r²SCAN gives V₄FeAl₂O (P3̄m1, #164) a V/N of 12.1 A^3/atom.
MACE-MPA-0 (machine-learned potential) predicts that BaMn₂PBi (I4mm, #107) (remark: not the ground state) has a second-order elastic constant C44 of 46.75 GPa, an isotropic Poisson ratio (VRH) of 0.261, a speed of sound (longitudinal, polycrystalline) of 3.623 km/s, an aggregate shear-wave velocity VS of 2.061 km/s and a θD from elastic constants of 241.1 K.
PET-OMat-S (machine-learned potential) predicts that tantalum monophosphide (P6̄m2, #187) has a formation energy from the elements of -0.92 eV per atom.
r²SCAN+rVV10 gives LiCdCl3 (C2/m) a computed band-gap energy of 3.93 eV.
HSE06+D3 predicts that TiSHCl (R3m, #160) (biaxially strained by -0.8% in the (0001) plane) has a me* of 1.50 mₑ.
r²SCAN predicts that Ag₄InGa (Cmcm, #63) (biaxially strained by -1.5% in the (100) plane) has a DOS within ~0.4 eV of EF of 0.217 states/eV per atom, an E_strain of 4.458 meV per atom and a mean in-plane stress (negative in compression) of -2.675 GPa.
GGA-PBEsol gives TaNb₆WC₄ (P3m1, #156) (at 4 GPa) a DOS within ~0.4 eV of EF of 0.445 states/eV per atom.
r²SCAN+rVV10 predicts that C₁₆H₂₂Br₆F₂N₂Si (P1̄, #2) has a computed Eg^dir of 2.779 eV.
r²SCAN predicts that CeRu₂CP (Cmcm, #63) (biaxially strained by +0.75% in the (001) plane) has an a of 3.890 angstrom, a cell length b of 11.12 angstrom, a c-axis lattice parameter of 6.993 angstrom, a density of 8.463 g/cm3, an average distance from each atom to its closest neighbor of 2.148 angstrom and a minimum first-shell distance around Ce of 2.673 angstrom. Experiment gives CeRu2CP (Cmcm) a = 3.89 Å (on the paper's own axes).
GGA-PBEsol predicts that TaMnPt₆ (P4/mmm, #123) has a formation energy from the elements of -0.57 eV per atom.
HSE06 predicts that Sn3Se2Te (P-3m1) (started as P3m1) (remark: doubtful: it includes the strain energy of another functional's geometry) has a relative energy vs. the P3̄m1 polymorph of 0.01 meV per atom.
GGA-PBEsol predicts that Sr₄In₂Ag₆Sn₃Ge₅ (Fmm2, #42) has a DOS within ~0.4 eV of EF of 0.275 states/eV per atom.
DD-r²SCANH predicts that Na₃Mn₂BiO₆ (C2, #5) has a computed band-gap energy of 2.60 eV.
HSE06 gives KHg₄Bi₃ (P4/mmm, #123) (biaxially strained by -3% in the (001) plane) a computed band-gap energy of 0.00 eV.
GGA-PBEsol gives CsKZn₂Bi₂ (P3̄m1, #164) a G_VRH of 14.00 GPa, a Hill-averaged Young's modulus of 34.83 GPa, a second-order elastic constant C11 of 61.41 GPa, a second-order elastic constant C12 of 26.01 GPa, a second-order elastic constant C13 of 6.89 GPa and a second-order elastic constant C33 of 26.89 GPa.
vdW-DF2 predicts that CrRh₂Te₄ (C2/m, #12) has a computed band-gap energy of 0.00 eV.
SCAN predicts that Zr₃Ta₂AlC₂ (P3m1, #156) (remark: doubtful: it includes the strain energy of another functional's geometry) has a formation energy from the elements of -0.53 eV per atom.
HSE06 gives AgZnCdTlS₄ (Aem2, #39) a total energy with respect to the I4̄-ordered phase of 3.866 meV per atom.
PET-OMat-S (machine-learned potential) predicts that RuAgPtNiAl₄ (Pmmm, #47) has a G_VRH of 65.53 GPa, a Hill-averaged Young's modulus of 172.8 GPa, an isotropic Poisson ratio (VRH) of 0.319, a speed of sound (longitudinal, polycrystalline) of 5.401 km/s, an aggregate shear-wave velocity VS of 2.786 km/s and a θD from elastic constants of 385.1 K.
GGA-PBEsol gives ZnV₂O₄ (I4₁/amd, #141) (biaxially strained by +1% in the (001) plane) a strain perpendicular to the (001) plane of -1.213 %.
SevenNet-0 (machine-learned potential) predicts that Co₅Cu₂ (C2/m, #12) has a softest optical mode frequency at q = 0 (negative if unstable) of 114.5 1/cm.
rVV10 gives manganous chloride (P2₁, #4) (in the CrCl₂ lattice) a largest atomic spin magnetic moment of 4.426 Bohr magnetons.
HSE06 gives Ga₄Al₃In₃P₄Sb₆ (Cm, #8) (at 3 GPa) a V/N of 25.7 A^3/atom.
GGA-PBEsol gives VTaNbN₃ (P3m1, #156) (at 6 GPa) a V/N of 9.7 A^3/atom.